With r²SCAN+rVV10, we obtain for Sn$_{3}$VSe$_{3}$Te$_{5}$ in P3m1 a volume of 27.7 Å3/atom. With MS0, we obtain for CsCl-type IrGa in Pm$\bar{3}$m a volume of 13.5 Å3/atom. In experiments on it, the volume is 13.55 Å³/atom (diffraction).